Task: estimate the r²SCAN result for cubic Lu3Ni6Si2(211) (space group Im-3m, #229) (nonmagnetic calculation).
Answer: E_surf 2.10 J m-2

Q: What does r²SCAN give for orthorhombic CsDyZnO3 (space group Cmcm, #63)?
A: The clamped-ion dielectric constant ε∞ for polaron modeling is 3.45.

Task: estimate the r²SCAN+rVV10, against HSE06's band edges result for As replacing Te (AsTe) in orthorhombic ordered CdTe0.75Se0.25 (space group Pmm2, #25).
Answer: depth of the defect's deepest level from the nearer band edge 0.40 eV and arsenic acceptor ionization energy 0.40 eV

Task: estimate the r²SCAN, against HSE06's band edges result for the S interstitial (S_{i}) in orthorhombic SiB3 (space group Imma, #74).
Answer: donor transition level below the conduction band minimum 1.44 eV and depth of the defect's deepest level from the nearer band edge 0.74 eV

Q: What does r²SCAN give for tetragonal BaPd4P2(101) (space group P4_2/mnm, #136) (remark: on (101), S next to Ba, H to Pd)?
A: The ETS(H2S dissociation, r²SCAN) is -0.723 eV.

Task: estimate the an optimally tuned hybrid (PBE-based, with a spin-orbit correction) result for tetragonal Ba3Sc2O6 (space group I4/mmm, #139).
Answer: min. direct gap minus Eg (optimally tuned hybrid DFT) 0.00 eV

Q: What does r²SCAN give for monoclinic Cu2MnTe3 (space group P2_1/m, #11)?
A: The largest atom-resolved magnetic moment is 3.90 Bohr magnetons, the μ_0M_s is 0.28 T, the absolute spin polarisation at the Fermi level is 54 % and the energy by which FM order is favored over the best competing order is 17 meV per magnetic atom.

Task: estimate the r²SCAN result for trigonal Ac2O3 (space group P-3m1, #164).
Answer: crystallographic density Dx 9.09 g/cm^3, energy relative to the most stable decomposition products -463 meV per atom and E_coh 6.70 eV atom⁻¹
Experiment gives it a density of 9.19 g/cm³ (hexagonal, 293 K).

Q: What does r²SCAN give for DyZnAsO (space group P4/nmm)?
A: The incompressibility is 85 GPa.

Q: What does r²SCAN give for Re in dilute solid solution in monoclinic Ti8C2N3 (space group C2/m, #12)?
A: The enthalpy of solution of Re is 1.58 eV, the enthalpy of solution of Re at saturation is 2.19 eV and the volume change per Re solute atom is -3.1 Å^3.

Task: estimate the r²SCAN result for Co6Al5Ge (space group Cmmm).
Answer: ΔE for the lowest-energy site swap of two unlike atoms 0.03 eV

Q: What does r²SCAN give for orthorhombic ordered Ta1.5Nb0.5Ru (space group Cmmm, #65)?
A: The elongation of the crystal's equilibrium form is 1.01, the degree of flatness of the equilibrium particle shape is 1.01, the average surface energy γ_avg of the Wulff particle is 2.76 J m-2, the formation energy of a 5 nm nanoparticle is -0.009 eV atom⁻¹ and the equilibrium crystal shape (ECS) sphericity Ψ is 0.95.

Q: What does r²SCAN+U give for spiroffite-type Co2Te3O8(111)?
A: The H2O adsorption energy (ΔE_ads) at a cationic metal or metalloid center is -0.91 eV, the NH3 adsorption energy (ΔE_ads) at a cationic metal or metalloid center is -1.15 eV and the relative energy of adsorption ΔEad(H2O) − ΔEad(NH3) at a surface metal or metalloid ion is 0.24 eV.

Q: What does a hydrogen-like model (on r²SCAN's band mass) give for N replacing O (NO) in rhombohedral Al2CO (space group R-3m, #166) (remark: a hydrogen-like estimate)?
A: The acceptor transition level relative to the valence band maximum is 0.07 eV and the depth of the defect's deepest level from the nearer band edge is 0.07 eV.

Q: What does r²SCAN give for a neutral vacant Ag site (VAg) in monoclinic CsAgTe2 (space group C2/m, #12) (in the silver-rich limit)?
A: The ΔEf is 0.45 eV.

Q: What does r²SCAN give for tetragonal Hg2SnSiP4 (space group I-4, #82)?
A: The formation energy is -0.06 eV atom⁻¹.

Task: estimate the the study of a defect (r²SCAN, along one configuration coordinate) result for Cu replacing Zn (CuZn) in rhombohedral Zn2SiO4 (space group R-3, #148).
Answer: full width at half height of the defect luminescence band at 300 K 0.66 eV and defect Huang-Rhys factor S 17.3

Q: What does r²SCAN give for monoclinic Zn2BeO3(33-1) (space group Cc, #9)?
A: The E_surf is 1.25 J m-2.

Q: What does r²SCAN give for hexagonal ordered SrGa1.5Al0.5 (space group P-6m2, #187)?
A: The atomic volume is 26.2 Å³ per atom.

Q: What does r²SCAN+rVV10 give for orthorhombic CO (space group Pnma, #62)?
A: The atomic volume is 20.0 Å³ per atom.

Task: estimate the r²SCAN result for cubic GeTe (space group Fm-3m).
Answer: formation energy 0.00 eV atom⁻¹
In the lab, GeTe (R3m) shows a formation enthalpy of -49.5 kJ/mol, or -0.2565 eV/atom (powder, 298 K).

Task: estimate the r²SCAN+rVV10 result for orthorhombic Mg2ZnS3 (space group Cmc2_1, #36).
Answer: closest approach in energy of the next band to the lowest conduction band in the vicinity of the CBM 0.97 eV, lightest principal electron mass 0.25 mₑ, largest principal value of the conduction-band effective mass tensor 0.27 mₑ, absolute CBM offset between spin channels 0.00 eV, energy separation to the next conduction band at the CBM 1.06 eV and minimum splitting between the top two valence bands near the VBM 0.00 eV

Q: What does a search for hops corrected in HSE06 (with a learned potential, which alone relaxed some or all structures) give for perovskite CaHfO3 (remark: here with no correction for the supercell's size)?
A: The activation energy for oxygen migration in all three dimensions by the vacancy mechanism, calculated with HSE06 is 0.71 eV.

Q: What does r²SCAN give for orthorhombic La7Co2In3 (space group Cmmm, #65)?
A: The net spin moment is 0.00 μB per atom.